First-principles data

monoclinic AlB3N4 (space group C2/m), under biaxial strain of +1% in the (001) plane by r2SCAN+rVV10 -> mean atomic volume 9 Å³/atom
hexagonal AlInO3 (space group P63/mmc), under biaxial strain of +1% in the (0001) plane by PBEsol -> strain component in the direction normal to (0001) -0.881 %
orthorhombic Se4WZr (space group Pmn21) by LDA -> ΔHf -0.8 eV per atom
rhombohedral ordered PbS0.8Se0.2 (space group R-3m) by MACE-MPA-0 (machine-learned potential) -> mean atomic volume 28 Å³/atom
rhombohedral BiCuTe2 (space group R3m) by LAK -> calculated band gap 0.0 eV
rhombohedral ordered LiTa0.5Nb0.5O3 (space group R-3), under an applied pressure of 7.5 GPa by PBE -> mean atomic volume 10 Å³/atom
monoclinic CSi11 (space group Pm), +1% biaxial strain parallel to (001), zero out-of-plane strain by PBEsol -> D(E) averaged from about 0.4 eV below to about 0.4 eV above EF 0.069 states/eV per atom
rhombohedral KO8P2Sb (space group R-3) by PET-OMat-S (machine-learned potential) -> mean atomic volume 15 Å³/atom
trigonal Li2MnN2 (space group P-3m1), -1.5% [1-100] uniaxial strain by HSE06 -> largest atomic spin magnetic moment 3.117 Bohr magnetons
rhombohedral AlH3 (space group R-3c), under biaxial strain of -0.8% in the (0001) plane by LDA -> conduction-band effective mass 0.31 m₀
orthorhombic BeCd2MgSe4 (space group Pmm2) by PBEsol -> mean atomic volume 24 Å³/atom
hexagonal AsCrNi (space group P-62m), -1.5% [11-20] uniaxial strain by LDA -> magnetic moment 0.4 μB/atom; vs expt.: AsCrNi (P-62m): net moment 0.37 μB/atom (at 4.2 K, from magnetisation, by an Arrott plot, on a polycrystal)
Ru3IrCo3 (space group P3m1) by PBE -> cell length a 2.672 Å, unit cell dimension c 29.02 Å, density ρ 12.45 g/cm³, average nearest-neighbor distance 2.553 Å, minimum first-shell distance around Ru 2.541 Å, distance from ruthenium to the furthest atom in its first coordination sphere 2.672 Å
AlSbP2F2 (space group P2/m) by PBEsol -> ΔHf -1.0 eV per atom
ZrSeTe, sheet by PET-MAD-S 1.6 (machine-learned potential) -> ΔHf -1.2 eV per atom
monoclinic ordered Ga0.25Al0.75N (space group Pm), under biaxial strain of +1% in the (010) plane by PBEsol -> orientationally averaged effective hole mass (harmonic average) 0.703 m₀, ΔE vs. the undeformed cell 2.642 meV per atom, mean in-plane stress σ∥ (positive = tensile) 3.947 GPa
trigonal La3O6Y (space group P3m1) by PBEsol -> mean atomic volume 15 Å³/atom
rhombohedral F3In (space group R-3c) by PET-OMAD-S (machine-learned potential) -> mean atomic volume 15 Å³/atom; vs expt.: volume 15.19 Å³/atom (diffraction)
monoclinic ordered Ta1.5Nb0.5C (space group P21/m) by MACE-MPA-0 (machine-learned potential) -> Hill-averaged shear modulus GH 122.2 GPa, modulus of elasticity (Hill average) 320.5 GPa, max. Γ phonon freq. (computed cell) 638.8 cm⁻¹, total-energy difference E − E(ordered P2/m) 0.017 meV per atom, Poisson's ratio (Voigt–Reuss–Hill average) 0.311, longitudinal sound speed in the polycrystalline material 5.826 km s⁻¹
low cristobalite (O2Si), under biaxial strain of +1% in the (100) plane by Tersoff (force field) -> ΔE vs. the undeformed cell 0.597 meV per atom, mean in-plane stress σ∥ (positive = tensile) 0.699 GPa
HfGeSi2O8 (space group P3m1) by PBE0@PBE -> calculated band gap 6.7 eV
hexagonal MoSe4Sn (space group P-6m2), under an applied pressure of 6 GPa by rev-vdW-DF2 -> N(EF) 0.331 states/eV per atom
Al2Cu (space group P-3m1) by LDA -> D(E) averaged from about 0.2 eV below to about 0.2 eV above EF 0.218 states/eV per atom, mean Fermi speed 10.67 10⁵ m/s
Zr3CN (space group R-3), +0.8% uniaxial strain along [0001] by PET-MAD-S 1.6 (machine-learned potential) -> mean atomic volume 15 Å³/atom